crystal, symmetry, case, theory, result, experiment
InGaS3, Cmc21, +0.75% biaxial strain in the (010) plane, r2SCAN+D3(BJ), lattice parameter along the a axis 3.791 Å; lattice parameter b 19.11 Å; c-axis length 6.201 Å; ρ_calc 4.150 g cm⁻³; mean NN distance 2.333 Å; minimum distance from Ga to its nearest neighbors 2.237 Å, "InGaS3 (Cmc21): a = 3.811, b = 19.06, c = 6.194 Å (on the paper's own axes)"
Zn6SeSTe4, I222, "(010) biaxial strain, ε = -1.6%", HSE06, lattice parameter along the a axis 4.188 Å; lattice parameter b 7.204 Å; c-axis length 18.58 Å; ρ_calc 6.005 g cm⁻³; mean NN distance 2.552 Å; minimum distance from S to its nearest neighbors 2.442 Å, -
YScIn2N4, C2/m, -2.4% biaxial strain in the (001) plane, r2SCAN, lattice parameter along the a axis 10.51 Å; lattice parameter b 3.256 Å; c-axis length 5.896 Å; ρ_calc 6.993 g cm⁻³; mean NN distance 2.259 Å; minimum distance from In to its nearest neighbors 2.252 Å, -
VCsS2, C2/c, uniaxially strained by -3% along [010], PBEsol, lattice parameter along the a axis 7.412 Å; lattice parameter b 11.89 Å; c-axis length 5.542 Å; ρ_calc 3.621 g cm⁻³; mean NN distance 2.544 Å; minimum distance from S to its nearest neighbors 2.221 Å, -
Cd2SrGe2, I4/mmm, -, PBEsol, lattice parameter along the a axis 4.459 Å; c-axis length 11.69 Å; ρ_calc 6.543 g cm⁻³; mean NN distance 2.801 Å, "a = 4.56, c = 11.63 Å (diffraction), density 6.28 g/cm³ (ThCr2Si2 type, X-ray density, X-ray diffraction)"
Au3Pt, C2/m, -, r2SCAN, "lattice parameter along the a axis 9.505 Å; lattice parameter b 2.940 Å; c-axis length 4.927 Å; ρ_calc 19.31 g cm⁻³; mean NN distance 2.845 Å; ∠(a, c) of the conventional cell 100.8 °", -
AuPdRhZr, Pmmm, uniaxially strained by +1.6% along [010], r2SCAN, lattice parameter along the a axis 3.803 Å; lattice parameter b 4.084 Å; c-axis length 4.215 Å; ρ_calc 12.62 g cm⁻³; mean NN distance 2.790 Å; minimum distance from Zr to its nearest neighbors 2.790 Å, -
Hg5CdS4Te2, P3m1, uniaxially strained by +3% along [11-20], r2SCAN, lattice parameter along the a axis 4.320 Å; c-axis length 21.14 Å; ρ_calc 7.126 g cm⁻³; mean NN distance 2.626 Å; minimum distance from Hg to its nearest neighbors 2.552 Å; maximum first-shell Hg–neighbour separation r_max 2.855 Å, -
3R-TaSe2, R3m, -, r2SCAN+D3(BJ), lattice parameter along the a axis 3.447 Å; c-axis length 19.30 Å; ρ_calc 8.497 g cm⁻³; mean NN distance 2.591 Å; minimum distance from Se to its nearest neighbors 2.590 Å; maximum first-shell Se–neighbour separation r_max 2.593 Å, "a = 3.437 Å (3R), density 8.6 g/cm³ (3R)"
NiBa2SbO6, Fm-3m, -, r2SCAN, lattice parameter along the a axis 8.022 Å; ρ_calc 7.092 g cm⁻³; mean NN distance 2.166 Å; average distance from Ba to its 12 nearest neighbors 2.836 Å, -
Mo3TaTi, Fmm2, -, r2SCAN, lattice parameter along the a axis 3.184 Å; lattice parameter b 4.577 Å; c-axis length 22.15 Å; ρ_calc 10.63 g cm⁻³; mean NN distance 2.701 Å; average distance from Ti to its 8 nearest neighbors 2.750 Å, -
NaK3Cs2H4F2, C2, -, r2SCAN, "lattice parameter along the a axis 6.534 Å; lattice parameter b 13.51 Å; c-axis length 6.540 Å; ρ_calc 2.652 g cm⁻³; mean NN distance 2.554 Å; ∠(a, c) of the conventional cell 103.5 °", -
Mn3CrTa2, R-3m, -, PBEsol, lattice parameter along the a axis 4.831 Å; c-axis length 11.53 Å; ρ_calc 12.37 g cm⁻³; mean NN distance 2.506 Å; average distance from Mn to its 6 nearest neighbors 2.402 Å, -
SnSc2SrO6, R3, at p = 4 GPa, r2SCAN, lattice parameter along the a axis 5.489 Å; c-axis length 14.46 Å; ρ_calc 5.178 g cm⁻³; mean NN distance 2.078 Å; mean Sc-site bond distance (CN = 6) 2.115 Å, -
RhRuBa2Ge2, P-4m2, -, PBEsol, lattice parameter along the a axis 4.291 Å; c-axis length 8.305 Å; ρ_calc 6.774 g cm⁻³; mean NN distance 2.749 Å, -
Sn4HgCd3S4, Cm, uniaxially strained by +2% along [001], PBEsol, lattice parameter along the a axis 11.96 Å; lattice parameter b 7.893 Å; c-axis length 7.371 Å; ρ_calc 6.493 g cm⁻³; mean NN distance 2.678 Å; minimum distance from Cd to its nearest neighbors 2.726 Å, -